Y₃PSb₂ (space group I4/mmm, No. 139)
functional: TPSS
mean density of states in a window of roughly ±0.4 eV centred on EF: 0.150 states/eV per atom

La2Co2Si3Ge3 (space group Pmm2), 1 + 1 superlattice
functional: DFT-PBEsol
formation enthalpy: -0.71 eV/atom

Hg₂BiSbAs₂ (space group Pm, No. 6), periodic 1/1 multilayer
functional: DFT-PBEsol
average distance from Sb to its 3 nearest neighbors: 2.728 Å
average distance from Bi to its 3 nearest neighbors: 2.818 Å

antiperovskite Sc₃InC (space group Pm3̄m, No. 221)
functional: DFT-r2SCAN
crystallographic density Dx: 4.612 g/cm3
mean nearest-neighbor separation: 2.464 Å
a-axis length: 4.550 Å
average distance from C to its 6 nearest neighbors: 2.275 Å
experiment: a = 4.54 Å (powder)